1. Sm₃Ru₂GaGe₂ [Cmcm, #63]: r2SCAN atomic volume 21.3 Å³/atom
2. KLaNiWO6 [P21/m]: HSE06 atomic volume 12.3 Å³/atom
3. In₂ZrN₂ [P3̄m1, #164]: r2SCAN atomic volume 18.9 Å³/atom
4. Hg₃W₄S₈ [R3m, #160]: r2SCAN atomic volume 22.9 Å³/atom
5. TiO₂ [Pbcn, #60]: r2SCAN atomic volume 10.4 Å³/atom [experiment: TiO2 (P42/mnm): volume = 10.41 Å³/atom (diffraction)]
6. CaGa₂Si₂ [P3̄m1, #164]: r2SCAN atomic volume 20.9 Å³/atom
7. zincblende ScP: r²SCAN+rVV10 atomic volume 25.7 Å³/atom [experiment: ScP (Fm-3m): volume = 18.74 Å³/atom (diffraction)]
8. Li₂Be₇Nb₂O₁₁ [P3m1, #156]: r2SCAN atomic volume 7.9 Å³/atom
9. Ba₃BiO₅ [P2₁, #4]: r²SCAN+rVV10 atomic volume 19.5 Å³/atom
10. Ba₅Ru₂O₉I₂ [R3̄m, #166]: r²SCAN+rVV10 atomic volume 21.6 Å³/atom
11. Hf₂TaOs [Fm3̄m, #225]: r2SCAN atomic volume 18.4 Å³/atom
12. ScPtGe [Pnma, #62]: r2SCAN atomic volume 17.4 Å³/atom
13. AgCr₂F₇ [C2/c, #15]: r2SCAN atomic volume 12.6 Å³/atom
14. Sc₃Ti₁₃C₈ [Pm3̄m, #221]: r2SCAN atomic volume 13.8 Å³/atom
15. Nb₃Mo₂Ge₃C [P6₃/mcm, #193]: r2SCAN atomic volume 14.7 Å³/atom
16. Zr₃In₂C₂ [R3̄m, #166]: r2SCAN atomic volume 17.9 Å³/atom
17. ZnBeSe2 [I-42d]: HSE06 atomic volume 19.9 Å³/atom
18. CaRh2Zn3 [P6/mmm]: PBEsol atomic volume 16.6 Å³/atom
19. AgTa₃O₈ [Ibam, #72]: r2SCAN atomic volume 11.1 Å³/atom
20. La₄NiS₃ [P2/c, #13]: r2SCAN atomic volume 25.8 Å³/atom
21. Ni₄CdGa₃Pb [P4/nmm, #129]: PBEsol atomic volume 14.4 Å³/atom
22. Ba₇Cu₈AuSi₁₆O₄₈ [P1, #1]: HSE06 atomic volume 13.9 Å³/atom
23. FrRbS [P6₃/mmc, #194]: rev-vdW-DF2 atomic volume 36.0 Å³/atom
24. Ti₂Fe₃Al [P6₃/mmc, #194]: r2SCAN atomic volume 13.5 Å³/atom
25. LiNbO3-type MnTiO₃: HSE06 atomic volume 10.7 Å³/atom [experiment: MnTiO3 (R-3): volume = 10.89 Å³/atom (diffraction)]
26. Be₇P₃ON₉ [Pmc2₁, #26]: r²SCAN+rVV10 atomic volume 7.7 Å³/atom
27. LiMg₇Hg₇MoSe₈S₈ [Pm, #6]: r²SCAN+rVV10 atomic volume 25.2 Å³/atom
28. In₂ThBr₆ [C2/c, #15]: r²SCAN+rVV10 atomic volume 31.7 Å³/atom
29. LiTaWO6 [P42nm]: r2SCAN atomic volume 11.2 Å³/atom
30. HfNb₃Se₂ [Cm, #8]: r2SCAN atomic volume 20.2 Å³/atom
31. Tl4Sr8PdNb10WO40 [Pm]: r²SCANh atomic volume 14.5 Å³/atom
32. TaCoSi [Pnma, #62]: r2SCAN atomic volume 13.0 Å³/atom